Computed values

| formula | space group | case | theory | remark | ω_max(Γ) [cm⁻¹] | observed |
|---|---|---|---|---|---|---|
| Li6PAs | P4/mmm, #123 | - | PBE | without LO-TO splitting | 457 | - |
| TaSi3C3Sn | Pmm2 | - | PET-OMAD-S (machine-learned potential) | without LO-TO splitting | 1092 | - |
| Bi2Te2Se | - | 2D form, under an in-plane biaxial strain of -0.8% | PBEsol | without LO-TO splitting | 162 | - |
| Ge2ZrTiO6 | Pmm2 | - | SevenNet-0 (machine-learned potential) | without LO-TO splitting | 884 | - |
| CaF2 | Fm-3m | - | LDA | without LO-TO splitting | 340 | highest zone-centre phonon 323 cm⁻¹ (fluorite, single crystal, 300 K, Raman spectroscopy) |
| InScAl2O6 | Imm2 | - | PBEsol | without LO-TO splitting | 736 | - |
| TiS2 (titanium sulfide) | P-3m1, #164 | - | PBE+D3(BJ) | without LO-TO splitting | 382 | - |
| Cu2AuSb (copper gold antimonide) | F-43m, #216 | - | MACE-MPA-0 (machine-learned potential) | without LO-TO splitting | 110 | - |
| body-centered tetragonal ZnO | - | - | PBE | without LO-TO splitting | 550 | ZnO (P63mc): highest zone-centre phonon 552 cm⁻¹ (the silent B1 mode, at 10 K, by inelastic neutron scattering, on a single crystal) |
| NiAg | P-6m2 | - | PBE | without LO-TO splitting | 221 | - |
| Sc6GaAlN8 | P3m1 | - | MACE-MPA-0 (machine-learned potential) | doubtful; without LO-TO splitting | 582 | - |
| intermetallic LaHg2 | P6/mmm, #191 | (0001) in-plane biaxial strain of -2% | PBE | without LO-TO splitting | 121 | - |
| ZrPtSi (zirconium platinum silicide) | F-43m, #216 | - | PBE | without LO-TO splitting | 256 | - |
| Mo2S2SeTe | P3m1, #156 | - | LDA | without LO-TO splitting | 439 | - |
| SnO2 (tin oxide) | P6_222, #180 | using the TiO2 cell parameters | PBE | without LO-TO splitting | 915 | unstrained SnO2 (rutile, P42/mnm): highest zone-centre phonon 779.2 cm⁻¹ (powder, Raman) |
| AgTlI2 (silver thallium iodide) | I4/mcm, #140 | (001) in-plane biaxial strain of -0.5% | SevenNet-0 (machine-learned potential) | without LO-TO splitting | 106 | - |
| YAl2Si2 (yttrium aluminum silicide) | P-3m1, #164 | - | PBEsol | without LO-TO splitting | 381 | - |
| Al3PAsSb | Imm2, #44 | - | PET-OMAD-S+D3(BJ) (machine-learned potential) | without LO-TO splitting | 408 | - |
| InGaSe2 (indium gallium selenide) | R3m, #160 | - | LDA | without LO-TO splitting | 271 | - |
| SiGe | P-3m1, #164 | - | PET-MAD-S 1.6 (machine-learned potential) | without LO-TO splitting | 485 | Si0.5Ge0.5 (diamond-type random alloy, Fd-3m): highest zone-centre phonon 490 cm⁻¹ (film, 300 K, Raman scattering) |
| Ba2HfZrS6 (barium hafnium zirconium sulfide) | P-3m1, #164 | - | PET-MAD-S 1.6 (machine-learned potential) | without LO-TO splitting | 359 | - |
| intermetallic Fe4RhCo3 | P4/mmm, #123 | - | MACE-MPA-0 (machine-learned potential) | without LO-TO splitting | 269 | - |
| Ga2AlB3N6 | P3m1, #156 | - | PET-OMat-S (machine-learned potential) | without LO-TO splitting | 1162 | - |
| Zn3SeTe2 | Imm2, #44 | - | LDA | without LO-TO splitting | 230 | - |
| SnCSi2O8 | P3m1, #156 | - | MACE-MPA-0+D3(BJ) (machine-learned potential) | without LO-TO splitting | 1206 | - |
| ScGaAl2N4 (scandium gallium aluminum nitride) | P3m1, #156 | - | PET-OMAD-S (machine-learned potential) | without LO-TO splitting | 780 | - |
| NiAs-type CrSb | P63/mmc | at 15 GPa | MACE-MPA-0 (machine-learned potential) | without LO-TO splitting | 279 | - |
| YGaN2 (yttrium gallium nitride) | P3m1, #156 | - | SevenNet-l3i5 (machine-learned potential) | without LO-TO splitting | 596 | - |
| CsRbLiInCl6 | F-43m, #216 | - | PET-MAD-S 1.6 (machine-learned potential) | without LO-TO splitting | 290 | - |
| ZrSe2 | P-3m1 | -4.5% uniaxial strain along [11-20] | GFN1-xTB (tight binding) | doubtful: it relaxed to a cell whose proportions differ from the given one's by over 8%; without LO-TO splitting | 205 | - |
| hexagonal La2O3 | P-3m1, #164 | (10-10) in-plane biaxial strain of +1.5% | PBEsol | without LO-TO splitting | 435 | unstrained La2O3 (P-3m1): highest zone-centre phonon 408 cm⁻¹ (single crystal, Raman spectroscopy) |
| zincblende BP | - | - | PBE | without LO-TO splitting | 800 | highest zone-centre phonon 794 cm⁻¹ (zinc blende, 300 K, Raman scattering) |